DFT results

* La3CSb (102) [Pnma]: r2SCAN surface energy 0.8 J m-2
* FeMn4RaGe2Sb [P4/mmm]: r2SCAN (remark: the magnetic order is undecided) magnetic moment 0.0 μB per atom
* Ba9Ga8C48 [P-6m2]: r2SCAN+rVV10, for its lowest face specific surface energy 0.29 J m-2, workfunction ϕ 1.71 eV
* Sb2Se3 [P-3c1]: r2SCAN+D4 atomic volume 28 Å³/atom; vs experiment: Sb2Se3 (Pnma): volume = 27.09 Å³/atom (diffraction)
* In6Ir4Rb [P-6m2]: r2SCAN+rVV10 B_0 111 GPa
* Ga6AuAg2Li3O12 (201) [C2/m]: r2SCAN (remark: may be polar) surface energy 1.1 J m-2
* Ta21Se5S4 [P4]: r2SCAN+rVV10 atomic volume 18 Å³/atom
* Be2CdS3 [Cmc21]: HSE06 calculated electronic band gap 4.2 eV
* In4ZnCdLi4Se4S6 [P21/m]: r2SCAN+rVV10 atomic volume 24 Å³/atom
* Hf2TlS4 [Pnma]: r2SCAN formation energy from the elements -1.5 eV per atom
* RuHf15O32 [P1]: HSE06 calculated electronic band gap 2.3 eV
* Hf26Ta2Mo4C19N13 [P4/mmm]: r2SCAN atomic volume 12 Å³/atom
* hcp Ni: r2SCAN B_0 214 GPa; vs experiment: Ni (Fm-3m): bulk modulus = 190 GPa (polycrystal, 300 K)
* SrLaYO4 [Pnma]: r2SCAN density ρ 5.80 g cm⁻³, decomposition energy (negative if stable) 15 meV/atom, cohesive energy 6.57 eV per atom
* orthorhombic Ta2CaO6, ion: Cu, by: interstitial, directions: 1: HSE06 (on a learned potential's structures, which DFT didn't relax again where its forces were small, with any size correction from that potential's own relaxations, and in HSE06's lattice) copper interstitial migration energy along the most favorable pathway (HSE06) 1.20 eV
* CaBe2Ge2-type Ir2HoSi2: r2SCAN density ρ 12.24 g cm⁻³, decomposition energy (negative if stable) 29 meV/atom, density of states at the Fermi energy 0.43 per eV per atom
* SrBa2As4 [Fdd2]: r2SCAN+rVV10 magnetic moment 0.0 μB per atom
* Sc3RhS6 [C2/c], (010) surface: the study of adsorption in HSE06 (starting from r2SCAN+rVV10's structures) H adsorption energy (HSE06) 1.08 eV
* Rh2Au3Zn3 [P21/m], no spin: r2SCAN density ρ 13.62 g cm⁻³, cohesive energy 3.45 eV per atom, density of states at the Fermi energy 0.291 per eV per atom
* Ga4ZnBeIr6 (110) [P4mm]: r2SCAN work function Φ 5.1 eV
* Al2ZnRh2Li2Si [P-4m2]: r2SCAN formation energy from the elements -0.6 eV per atom
* InMgBaLiSe4 [I-4]: r2SCAN atomic volume 28 Å³/atom
* Pt3Y2Pr3 [P63/mcm]: r2SCAN (remark: 4f levels left out) calculated electronic band gap 0.0 eV
* orthorhombic Ta2ZnO6 (100): r2SCAN valence band maximum below the vacuum level 6.7 eV
* Ba2TlF7 [P212121]: HSE06 calculated electronic band gap 5.7 eV
* FePt4 [I4/m], (231) surface: r2SCAN surface energy 1.8 J m-2
* CsRbSc2O4 [P4/nmm]: r2SCAN+rVV10 B_0 60 GPa
* SnNiFe [Cmcm]: r2SCAN formation energy from the elements 0.0 eV per atom
* C8O15S [R3], N substituting for O: the study of a defect (r2SCAN+rVV10, against HSE06's band edges, with one trapped carrier's self-interaction removed) defect formation energy at mid-gap under the most favorable growth conditions 2.20 eV
* CuBe2 [Fd-3m]: r2SCAN formation energy from the elements -0.1 eV per atom
* Ta6Ba4NaCsO20 [P4mm]: r2SCAN+rVV10 atomic volume 15 Å³/atom
* Ag2ZnSnS4 [I-4], (213) surface: r2SCAN (remark: may be polar) surface energy 0.5 J m-2